Simulation summary

Zr₂NbCN₂ (Pm)
functional: rVV10
density of states within about 0.2 eV of the Fermi level: 0.559 states/eV per atom

CoFe intermetallic (Cmmm)
functional: PBEsol
density of states within about 0.2 eV of the Fermi level: 0.912 states/eV per atom
mean Fermi velocity: 3.554 10⁵ m/s
spin polarisation near the Fermi level: -62.33 %
largest spin moment on one atom: 2.529 μB
measured: CoFe (Pm-3m): ordered moment = 2.9 μB (for Fe)

1T-TaS2 (P-3m1)
functional: LDA
density of states within about 0.2 eV of the Fermi level: 0.473 states/eV per atom
mean Fermi velocity: 5.537 10⁵ m/s

Mg6CuSn (Amm2), +3% biaxial strain in the (001) plane, other dimensions held
functional: PBE+D3(BJ)
density of states within about 0.2 eV of the Fermi level: 0.375 states/eV per atom

BAlAsSb (Pmm2)
functional: PBEsol
remark: doubtful
density of states within about 0.2 eV of the Fermi level: 0.073 states/eV per atom

palladium nickel germanide PdNiGe₂ (P2₁/m), lattice fixed to that of PdNiSi₂
functional: r2SCAN
density of states within about 0.2 eV of the Fermi level: 0.275 states/eV per atom

chromium nickel arsenide CrNiAs (P6̄2m), -3.6% biaxial strain in (0001), no Poisson relaxation
functional: LAK
density of states within about 0.2 eV of the Fermi level: 0.281 states/eV per atom
spin polarisation near the Fermi level: 1.03 %
largest spin moment on one atom: 3.271 μB
measured: unstrained CrNiAs (P-62m): ordered moment = 1.25 μB (powder, for Cr, neutron diffraction)

Mn₃Al intermetallic (I4/mmm), -2% (001) biaxial strain
functional: r2SCAN
density of states within about 0.2 eV of the Fermi level: 0.572 states/eV per atom
mean Fermi velocity: 3.120 10⁵ m/s
spin polarisation near the Fermi level: -69.68 %
largest spin moment on one atom: 3.594 μB
energy relative to the unstrained cell: 6.024 meV/atom
mean in-plane stress, positive in tension: -3.687 GPa